Computed values

When tetragonal PtS (#84) (under uniaxial strain of -4.5% in the [110] direction) is calculated with PET-MAD-S 1.6 (machine-learned potential), the cell volume per atom is 17 Å3/atom. As measured, unstrained PtS (P42/mmc) has a volume of 18.36 Å³/atom (diffraction).